Simulation summary

LiMg (space group P-6m2) (+0.75% biaxial strain in the (10-10) plane) was studied in CHGNet 0.3.0 (machine-learned potential) (remark: without LO-TO splitting), where its top optical phonon equals 260 cm⁻¹. Al3 In1 O6 (space group Cm, No. 8) was studied in MACE-MPA-0 (machine-learned potential) (remark: without LO-TO splitting), where its top optical phonon equals 799 cm⁻¹. 2H-WSe$_{2}$ (-1.5% biaxial strain in the (0001) plane) was studied in PBE+D3(BJ) (remark: without LO-TO splitting), where its top optical phonon equals 309 cm⁻¹. As measured, unstrained WSe2 (P63/mmc) has a highest zone-centre phonon of 310 cm⁻¹ (resonant Raman scattering). Within DFT-PBE, Au1 Pd2 (space group Immm, No. 71) (+4.5% shear strain between [100] and [010]) (remark: without LO-TO splitting) is found to have a top optical phonon of 175 cm⁻¹. Within MACE-MPA-0+D3(BJ) (machine-learned potential), As4 In5 Sb1 (space group R3m, No. 160) (remark: without LO-TO splitting) is found to have a top optical phonon of 220 cm⁻¹. Ge3 Si5 (space group Amm2, No. 38) (+1% biaxial strain in the (100) plane) was studied in DFT-PBEsol (remark: without LO-TO splitting), where its top optical phonon equals 472 cm⁻¹. Within DFT-r2SCAN, WMo (space group Cmmm) (+1.6% biaxial strain in the (100) plane) (remark: without LO-TO splitting) is found to have a top optical phonon of 231 cm⁻¹. Within optB88-vdW, C40 CrSi$_{2}$ (at 4.5 GPa) (remark: without LO-TO splitting) is found to have a top optical phonon of 468 cm⁻¹. In experiments on CrSi2 (P6422) at ambient pressure, the highest zone-centre phonon is 456 cm⁻¹ (single crystal, 295 K, circularly polarised Raman). WTiSi2 (space group Pmc21) was studied in SevenNet-0 (machine-learned potential) (remark: without LO-TO splitting), where its top optical phonon equals 391 cm⁻¹. Within PBE+D3(BJ), Bi3 Sb1 Se3 Te3 (space group Pm, No. 6) (remark: without LO-TO splitting) is found to have a top optical phonon of 168 cm⁻¹. Within DFT-PBEsol, Cd1 O2 Zn1 (space group P3m1, No. 156) (remark: without LO-TO splitting) is found to have a top optical phonon of 536 cm⁻¹. Within DFT (LDA), ZrPCl (space group P3m1) (remark: without LO-TO splitting) is found to have a top optical phonon of 366 cm⁻¹. Al1 Ga1 In2 O6 (space group R3, No. 146) (on the lattice of ScIn2GaO6) was studied in MACE-MPA-0 (machine-learned potential) (remark: without LO-TO splitting), where its top optical phonon equals 563 cm⁻¹. La1 Sc1 (space group P4/mmm, No. 123) (+2% biaxial strain in the (001) plane, other dimensions held) was studied in DFT-PBEsol (remark: without LO-TO splitting), where its top optical phonon equals 159 cm⁻¹. A 2D slab of Pt1 S1 Se1 was studied in DFT-PBEsol (remark: without LO-TO splitting), where its top optical phonon equals 320 cm⁻¹. As1 Sb1 Se1 Te2 (space group Imm2, No. 44) was studied in MACE-MPA-0 (machine-learned potential) (remark: without LO-TO splitting), where its top optical phonon equals 152 cm⁻¹. Ba2 Sn3 (space group Immm, No. 71) was studied in DFT-PBE (remark: without LO-TO splitting), where its top optical phonon equals 111 cm⁻¹. Si1 Ti1 (space group Cmmm, No. 65) (+4.5% biaxial strain in the (010) plane, other dimensions held) was studied in RPBE (remark: without LO-TO splitting), where its top optical phonon equals 278 cm⁻¹. C1 Mo1 Sn1 Zr1 (space group Pmm2, No. 25) was studied in PET-OMAD-S (machine-learned potential) (remark: without LO-TO splitting), where its top optical phonon equals 665 cm⁻¹. Within DFT-PBEsol, K1 Rb1 S3 (space group Cmc2$_{1}$, No. 36) (remark: without LO-TO splitting) is found to have a top optical phonon of 456 cm⁻¹. Within PET-OMAD-S (machine-learned potential), Na2Cu2SeTe (space group P4mm) (remark: without LO-TO splitting) is found to have a top optical phonon of 181 cm⁻¹. Within DFT-PBEsol, In1 Na1 S2 (space group R-3m, No. 166) (+1% biaxial strain in the (0001) plane) (remark: without LO-TO splitting) is found to have a top optical phonon of 278 cm⁻¹. Experimentally, In1 Na1 S2 (rhombohedral layered, R-3m) has a highest zone-centre phonon of 293 cm⁻¹ (film, 300 K, Raman). Within r²SCAN+rVV10, Al1 Ga2 O6 Sc1 (space group P-6m2, No. 187) (remark: without LO-TO splitting) is found to have a top optical phonon of 846 cm⁻¹. Within MACE-MPA-0 (machine-learned potential), Al4 As1 P2 Sb1 (space group P-42m, No. 111) (-3.6% uniaxial strain along [110], other dimensions held) (remark: without LO-TO splitting) is found to have a top optical phonon of 404 cm⁻¹. O6 Pb2 Sn1 Ti1 (space group I4/m, No. 87) was studied in DFT-PBE (remark: without LO-TO splitting), where its top optical phonon equals 733 cm⁻¹. Within DFT-PBE, wurtzite GaAs (space group P63mc) (remark: without LO-TO splitting) is found to have a top optical phonon of 254 cm⁻¹. Measurements on GaAs (P63mc) find a highest zone-centre phonon of 267 cm⁻¹ (nanostructure, Raman scattering at room temperature). Within PET-MAD-S 1.6 (machine-learned potential), B3 AlSb (+1% biaxial strain in the (001) plane) (remark: without LO-TO splitting) is found to have a top optical phonon of 301 cm⁻¹. In the lab, unstrained AlSb (F-43m) shows a highest zone-centre phonon of 319 cm⁻¹ (infrared reststrahlen reflectivity). 2H-SiC (space group P6$_{3}$mc, No. 186) (+2% biaxial strain in the (0001) plane) was studied in DFT-PBEsol (remark: without LO-TO splitting), where its top optical phonon equals 810 cm⁻¹. Measurements on unstrained SiC (3C (zinc blende), F-43m) find a highest zone-centre phonon of 797.5 cm⁻¹ (292 K, FTIR reflectance). Within SevenNet-0 (machine-learned potential), Hf2 Nb1 O9 Sr3 (space group P-3m1, No. 164) (remark: without LO-TO splitting) is found to have a top optical phonon of 759 cm⁻¹. Al1 In2 N3 (space group P-3m1, No. 164) was studied in DFT-PBE (remark: without LO-TO splitting), where its top optical phonon equals 586 cm⁻¹. Bi1 Ge1 S7 Sb3 (space group P3m1, No. 156) was studied in rVV10 (remark: without LO-TO splitting), where its top optical phonon equals 266 cm⁻¹. Within GFN1-xTB (tight binding), Sn2Ge5C (space group P3m1) (remark: without LO-TO splitting) is found to have a top optical phonon of 487 cm⁻¹.